compound; symmetry; system; experimental value; theory; remark; result
MnAl2GeO6; R3; -; -; r2SCAN; -; net moment 0.50 μB/atom
C6Cl4O2; P21/c; 1.5 GPa; C6Cl4O2 (P21/c) at ambient pressure: highest zone-centre phonon = 1690 cm⁻¹ (powder, FTIR absorption); rVV10; without LO-TO splitting; top optical phonon 1633 cm-1